## C₁₀H₆N₄O₄ in Fmmm, #69, at 1 GPa
rVV10 results
volume per atom: 9.2 Å³ per atom
lab value: C10H6N4O4 (Fmmm) at ambient pressure: volume = 9.86 Å³/atom (293 K, diffraction)